DFT results

## rhombohedral B<sub>4</sub>C
RPBE results
sound velocity, longitudinal: 13.6 km s⁻¹
shear-wave speed: 8.47 km s⁻¹
Debye temp.: 1412 K
measured: longitudinal speed of sound = 14.04 km/s (polycrystal, ultrasonic), transverse speed of sound = 8.77 km/s (ceramic, 298 K, hot-pressed, 97% purity, about 99% dense, unstressed, ultrasonic pulse-echo), Debye temperature = 1300 K (rhombohedral)

## Ni3TeO6 (R3)
r²SCAN+D4 results
sound velocity, longitudinal: 6.90 km s⁻¹
shear-wave speed: 3.67 km s⁻¹
Debye temp.: 562 K

## YAB (YAl<sub>3</sub>B<sub>4</sub>O<sub>12</sub>) (R32)
revTPSS results
sound velocity, longitudinal: 9.07 km s⁻¹
shear-wave speed: 4.74 km s⁻¹
Debye temp.: 746 K
measured: Debye temperature = 820 K (calorimetric, approximate, from specific heat at 1.5-25 K)

## tetragonal YLiF<sub>4</sub>
vdW-DF-cx results
sound velocity, longitudinal: 5.44 km s⁻¹
shear-wave speed: 2.57 km s⁻¹
Debye temp.: 371 K